According to DFT (PBEsol), WMoC (P3m1) has a volume of 12 Å3/atom.
According to DFT (PBEsol), CsCl-type TaMo has a volume of 16 Å3/atom.
According to DFT (PBE), monoclinic MgCd2ZnTe4 (Cm) (uniaxial strain ε = +0.5% along [001]) has a volume of 34 Å3/atom.
At the DFT (r2SCAN) level, HfTiO4 (Pmmm) (+4.5% shear strain between [001] and [100]) shows an average nearest-neighbour interatomic distance of 1.992 Å, a distance from hafnium to the closest atom in its first coordination shell of 2.020 Å and a distance from hafnium to the furthest atom in its first coordination sphere of 2.084 Å.
At the DFT (PBE) level, a two-dimensional (2D) nanosheet of GaS (at the lattice parameters of GaSe) shows an E_vac − E_CBM of 4.7 eV.
At the DFT (PBEsol) level, trigonal HfSnS3Se (P3m1) (uniaxial strain ε = +1.2% along [1-100]) shows a theoretical direct band gap of 1.305 eV.
According to PBE+D3(BJ), monoclinic WMoS2Se2 (Cm) (+2.4% [010]/[001] shear strain) has a theoretical direct band gap of 1.399 eV. When WMoS2Se2 (alloy, P63/mmc) is measured, the optical gap is 1.74 eV (nanostructure, UV-Vis absorbance).
At the GFN1-xTB (tight binding) level, InGaAlAs3 (Pmm2) shows a relative energy taking the Cm atomic ordering with 71% unlike-species pairs as zero of 2.995 meV/atom.